Calculated properties

Calculations on Cl1 N1 Zn2 (P3m1, trigonal) ((0001)-plane biaxial strain: -1%) with DFT-LDA (remark: without LO-TO splitting) yield a maximum zone-center phonon frequency (no LO-TO splitting) of 625 cm⁻¹.
Calculations on ordered W$_{0.5}$Mo$_{0.5}$Si$_2$ (P2, monoclinic) ((001)-plane biaxial strain: +1.5%) with DFT (PBE) (remark: doubtful: it includes the strain energy of another functional's geometry) yield a strain-induced change in total energy of -1.397 meV/atom.
With DFT (PBEsol), we obtain for Mo3 W4 (C2/m, monoclinic) (+1.5% uniaxial deformation along [001], cell otherwise fixed) an electronic density of states near the Fermi level (within about 0.2 eV) of 0.536 states/eV per atom, a strain-induced change in total energy of 4.641 meV/atom and a uniaxial normal stress (compression negative) of 6.778 GPa.
Calculations on Hf1 Si2 (P6/mmm, hexagonal) with WC yield a theoretical band gap of 0.00 eV. In experiments on Hf1 Si2 (Cmcm), the band gap is 0 eV (metallic, no gap).
With DFT (PBE), we obtain for Cu5 In3 O4 (Cm, monoclinic) (external pressure of 5 GPa) (remark: doubtful) an electronic density of states near the Fermi level (within about 0.4 eV) of 0.195 states/eV per atom.
With Stillinger-Weber (force field), we obtain for ordered ZnSe$_{0.5}$Te$_{0.5}$ (P3m1, trigonal) (-3.6% uniaxial deformation along [0001], cell otherwise fixed) a strain-induced change in total energy of 11.54 meV/atom and a uniaxial normal stress (compression negative) of -4.167 GPa.
Calculations on Co1 Pd1 Si2 (P4mm, tetragonal) with DFT (PBEsol) yield a mass density of 7.370 g cm⁻³, a mean nearest-neighbor separation of 2.339 Å, an a-axis lattice constant of 3.164 Å, a unit cell dimension c of 4.986 Å and an average Pd-site bond length (6 nearest neighbors) of 2.466 Å.
Calculations on Ag3 As1 S3 (C2/c, monoclinic) with r2SCAN meta-GGA (remark: doubtful) yield a hole eff. mass (directional harmonic avg.) of 1.374 m_e.
With WC, we obtain for a sheet of TiSnSe4 a heat of formation of -0.70 eV per atom.
With PBEsol+D3, we obtain for zinc-blende AlAs (F-43m) (+0.75% biaxial strain in the (001) plane) an atomic volume of 22.8 Å3/atom. Experimentally, unstrained AlAs (F-43m) has a volume of 22.67 Å³/atom (diffraction).
Calculations on CoPtAl (F-43m) with DFT (PBEsol) yield a lowest optical phonon frequency at Γ (imaginary shown as negative) of 198.2 cm⁻¹.
Calculations on CuTaS3 (Pnma) (+2% biaxial strain in the (001) plane, other dimensions held) with r2SCAN0 yield a theoretical band gap of 2.12 eV. As measured, CuTaS3 (Pnma) has an optical gap of 1.0 eV (roughly, at an unstated temperature, by diffuse reflectance, on a powder).
Calculations on Hf1 O8 Si1 Zr2 (R-3m, rhombohedral) with DFT (PBEsol) yield a mass density of 7.119 g cm⁻³, a mean nearest-neighbor separation of 2.045 Å, an a-axis lattice constant of 3.556 Å, a unit cell dimension c of 33.05 Å and an average Si-site bond length (8 nearest neighbors) of 2.020 Å.
With GFN1-xTB (tight binding), we obtain for S3 W1 (P4/ncc, tetragonal) (external pressure of 1.5 GPa) (remark: doubtful: it relaxed to a cell whose proportions differ from the given one's by over 8%) an atomic volume of 21.3 Å3/atom.
Calculations on Mo1 Ni2 Sn1 (Fm-3m, cubic) ((001)-plane biaxial strain: +0.5%) with MACE-MPA-0 (machine-learned potential) yield a strain-induced change in total energy of -0.193 meV/atom and a ⟨σ$_∥$⟩ (tension positive) of -0.396 GPa.
Calculations on HfSnS2Se2 (P2/m) (-1.5% biaxial strain in the (100) plane) with PET-OMat-S+D3(BJ) (machine-learned potential) yield a strain-induced change in total energy of 4.971 meV/atom and a ⟨σ$_∥$⟩ (tension positive) of -2.267 GPa.
With SevenNet-l3i5 (machine-learned potential), we obtain for Pb2TiSnO6 (Pmm2) (+0.75% biaxial strain in the (001) plane) an atomic volume of 13.8 Å3/atom.
Calculations on Ge4S7Se (R3m) with DFT (PBE) yield a Voigt–Reuss–Hill shear modulus of 30.50 GPa, a VRH Young's modulus of 75.80 GPa, a C11 of 94.50 GPa, a C12 of 27.91 GPa, a C13 of 22.84 GPa and a C33 of 106.1 GPa.
With rigid-ion Morse (force field), we obtain for SrAl6ZrO12 (C2) (-3% biaxial strain in the (100) plane) a strain-induced change in total energy of 10.80 meV/atom and a ⟨σ$_∥$⟩ (tension positive) of -5.255 GPa.
With DFT (PBEsol), we obtain for Nb1 O5 Ta1 (P2$_1$/m, monoclinic) (+2.25% shear, axes [010] and [100]) a conduction-band effective mass of 0.61 m_e.
With Stillinger-Weber (force field), we obtain for ordered Cd$_{0.4}$Zn$_{0.6}$S (R3m, rhombohedral) an atomic volume of 21.7 Å3/atom.
Calculations on VMoCl6 (P-31m) with RPBE (remark: doubtful: it includes the strain energy of another functional's geometry) yield a heat of formation of -1.00 eV per atom.
With DFT (PBEsol), we obtain for ordered NiSi$_{0.25}$Ge$_{0.75}$ (Pmn2$_1$, orthorhombic) (ε_[001] = +1.5%, uniaxial) (remark: doubtful) a strain-induced change in total energy of 0.753 meV/atom.
With DFT-LDA, we obtain for ordered Ge$_{0.75}$Sn$_{0.25}$ (Fm-3m, cubic) (with the lattice vectors of Ni$_3$Sn) an electronic density of states near the Fermi level (within about 0.2 eV) of 0.407 states/eV per atom and a mean Fermi speed of 14.91 10⁵ m/s.
With r2SCAN meta-GGA, we obtain for PbBiFeTiO6 (Imm2) (-1.5% biaxial strain in the (100) plane, other dimensions held) a conduction-band effective mass of 1.57 m_e.
With DFT (PBEsol), we obtain for Cu1 Ge1 S1 Te1 (R3m, rhombohedral) an electronic density of states near the Fermi level (within about 0.2 eV) of 0.400 states/eV per atom and a mean Fermi speed of 6.998 10⁵ m/s.
With DFT (PBEsol), we obtain for Mo1 Nb1 O4 (C2/m, monoclinic) ((010)-plane biaxial strain: +1.2%) an electronic density of states near the Fermi level (within about 0.4 eV) of 0.315 states/eV per atom, a strain-induced change in total energy of 4.027 meV/atom and a ⟨σ$_∥$⟩ (tension positive) of 5.244 GPa.
Calculations on C3 Ge3 Hf2 Si4 (P3m1, trigonal) with rev-vdW-DF2 yield an electronic density of states near the Fermi level (within about 0.4 eV) of 0.419 states/eV per atom.
Calculations on MnAu2 (I4/mmm) with DFT (PBE) yield a total magnetic moment per atom of 1.34 μB per atom. As measured, it has a saturation moment per atom of 1.13 μB (tetragonal, in a saturating field, field-induced ferromagnetic state, fields up to 300 kOe, pulsed-field magnetization).
With PET-OMAD-S (machine-learned potential), we obtain for C1 N1 V1 Zr1 (R3m, rhombohedral) a lowest optical phonon frequency at Γ (imaginary shown as negative) of 176.1 cm⁻¹.
With DFT (PBEsol), we obtain for ordered In$_{0.5}$GaAl$_{0.5}$Se$_3$ (R3, rhombohedral) ((0001)-plane biaxial strain: +1.6%) an atomic volume of 22.5 Å3/atom.
With DFT (PBE), we obtain for Cd1 Ge1 O6 Zn4 (Cm, monoclinic) an atomic volume of 13.6 Å3/atom.